Calculated properties

Formula	Symmetry	Functional	Result	experiment
HgAu$_{3}$	R-3m	DFT (r2SCAN)	magnetization M 0.00 μB per atom	-
Ti3O4F4	P-4m2	r2SCAN+rVV10	magnetization M 0.00 μB per atom	-
HgBaS$_{2}$	Pmc2$_{1}$	r2SCAN+rVV10	D$_{calc}$ 6.01 g/cc; formation energy with respect to competing phases -24 meV per atom; energy of cohesion 3.68 eV/atom	density = 5.92 g/cm³ (measured density)
sodium octafluoroprotactinate(V)	I4/mmm	DFT (r2SCAN)	volume per atom 13.3 Å³ per atom	volume = 13.38 Å³/atom (100 K, diffraction)
nickel chloride	Imm2	r2SCAN+U+rVV10	ΔH$_{f}$ -0.93 eV/atom	NiCl2 (R-3m): formation enthalpy = -305.33 kJ/mol (298.15 K)
Ni$_{13}$Ce$_{3}$B$_{2}$	P6/mmm	DFT (r2SCAN)	ΔH$_{f}$ -0.38 eV/atom	-
ScY$_{3}$O$_{6}$	R-3	DFT-PBE	ΔH$_{f}$ -3.57 eV/atom	-
cesium hexafluorozirconate	P-3m1	hybrid DFT (HSE06)	calculated min. direct gap 9.22 eV	-